crystal & space group & case & theory & atomic volume [Å3/atom] & lab value \\
\hline
tetragonal Al$_{3}$Ag$_{4}$Cu$_{2}$Li$_{3}$ & I4/mmm, #139 & - & r²SCAN & 15 & - \\
monoclinic OsSbSe & P2$_{1}$/c, #14 & - & r2SCAN+rVV10 & 20 & - \\
tetragonal Ti$_{5}$NiN$_{3}$ & P4/mmm, #123 & - & r²SCAN & 11 & - \\
cubic CrCu$_{4}$Br$_{6}$Cl & F-43m, #216 & - & r2SCAN+U & 27 & - \\
tetragonal ZnSr$_{2}$O$_{2}$Cl$_{2}$ & I4/mmm, #139 & - & r2SCAN+rVV10 & 18 & - \\
orthorhombic GaNiZr & Pnma, #62 & no spin & GGA-PBE & 16 & - \\
monoclinic BeLiBO$_{3}$ & Cc, #9 & - & r²SCAN & 7 & BeLiBO3 (P-1): volume = 8.54 Å³/atom (293 K, diffraction) \\
triclinic VNiNaO$_{5}$ & P-1, #2 & - & r²SCAN & 11 & - \\
tetragonal Ti$_{2}$GeH & I4/mcm, #140 & - & r²SCAN & 12 & - \\
cubic MoNiRbF$_{6}$ & F-43m, #216 & - & r2SCANh & 15 & - \\
tetragonal TaCrSr$_{2}$O$_{6}$ & I4/m, #87 & - & r²SCAN & 12 & - \\
monoclinic ThBi$_{3}$O$_{4}$F$_{5}$ & P2$_{1}$/m, #11 & - & r²SCAN & 16 & - \\